Benchmark for Sr3Ta6Si4O26 (P-62m)

Volume
- expt.: 13.47 Å³/atom (diffraction)
- calculated, HSE06: 13.61 Å³/atom
- calculated, r²SCAN: 13.52 Å³/atom
- calculated, r²SCANh: 13.45 Å³/atom